1. alpha-LiBO2: r²SCAN+rVV10 formation energy -2.57 eV/atom; vs measured: formation enthalpy -1032.2 kJ/mol (298.15 K)
2. orthorhombic K3Cu3Th2S7 in Cmcm, no. 63, using the r²SCAN-relaxed structure: CAM-B3LYP calculated least direct gap 5.15 eV; vs measured: optical gap 2.49 eV (at an unstated temperature, by optical spectroscopy)
3. monoclinic GaTe in C2/m, no. 12: RPBE (remark: it relaxed far from the starting structure; of the electrons alone, at long wavelengths) refractive index 2.49, birefringence 1.01
4. full-Heusler Ru2VSi: optB88-vdW (remark: in its own antiferromagnetic order) net magnetic moment 0.00 μB/atom
5. chalcopyrite AgGaTe2: r²SCAN+D3 (remark: without LO-TO splitting) highest zone-center phonon frequency 206 cm-1
6. α-BeH2 in Ibam, no. 72: PBEsol lattice constant a 3.999 Å, lattice constant b 8.760 Å, lattice constant c 7.536 Å; vs measured: a = 4.16, b = 9.082, c = 7.707 Å (diffraction, on the paper's own axes)
7. monoclinic KB3O5 in P21/c, no. 14: r2SCAN lattice constant a 9.305 Å, lattice constant b 6.645 Å, lattice constant c 21.099 Å, cell angle β 94.43 degrees
8. orthorhombic ZnSb, using the r²SCAN-relaxed structure: QSGW calculated band gap 0.68 eV; vs measured: band gap 0.53 eV (orthorhombic Pbca)
9. spinel CdCr2S4 in Fd-3m, no. 227: PBE0 static dielectric constant 10.1; vs measured: static permittivity 9.66 (spinel, 79 K)
10. monoclinic Li2MoO3(TeO3) in P21/c, no. 14, using the r²SCAN-relaxed structure: LC-ωPBE calculated least direct gap 9.65 eV
11. D019 YAl3 in P63/mmc: BEEF-vdW volume 19.6 Å³/atom
12. ErPt3 in Pm-3m: revPBE+D3 lattice constant a 4.030 Å; vs measured: a = 4.052 Å (diffraction)
13. KCN in Pmmn: PBEsol formation energy -0.22 eV/atom; vs measured: KCN (Fm-3m): formation enthalpy -113 kJ/mol, or -0.3904 eV/atom (298 K)
14. TaV2 Laves phase in Fd-3m, no. 227: r2SCAN lattice constant a 7.099 Å; vs measured: a = 7.16 Å (MgCu2 type, neutron diffraction)
15. orthorhombic SnSe in Pnma, no. 62: revPBE elastic constant C33 18.2 GPa, elastic constant C44 21.0 GPa, elastic constant C66 7.9 GPa
16. monoclinic CaCuP2O7 in P21/c, no. 14: HSE06+D3 static dielectric constant 7.5; vs measured: static permittivity 7.33 (ceramic, microwave frequency)
17. LuCd4O(BO3)3 in Cm: HSE06 volume 11.8 Å³/atom; vs measured: volume 11.77 Å³/atom (293 K, diffraction)
18. RbCu2VS4 in Ama2, on the r2SCAN structure: HISS calculated band gap 2.49 eV; vs measured: band gap 1.45 eV (optical measurement)
19. monoclinic K2AgIn3Se6 in C2/c, no. 15: PBEsol lattice constant a 11.662 Å, lattice constant b 11.653 Å, lattice constant c 21.298 Å, cell angle β 98.13 degrees
20. tetragonal spinel Mn3O4: PBE lattice constant a 5.754 Å, lattice constant c 9.570 Å; vs measured: a = 5.75, c = 9.42 Å (tetragonal)
21. CsLu7S11 in Cmce: r²SCANh calculated band gap 2.90 eV
22. Magnéli phase V5O9 in P-1, no. 2: r²SCAN+U formation energy -2.50 eV/atom; vs measured: formation enthalpy -3393 kJ/mol (powder, 298.15 K, combustion calorimetry)
23. α-Li2IrO3 in C2/m, no. 12: revPBE bulk modulus 111 GPa; vs measured: bulk modulus 106 GPa (single crystal, synchrotron single-crystal XRD to 3.8 GPa)
24. CdCl2-type NiI2: OFR2 calculated band gap 0.64 eV; vs measured: optical gap 1.58 eV (assuming an indirect gap, at 7 K, from a Tauc plot of photocurrent, on a thick exfoliated flake)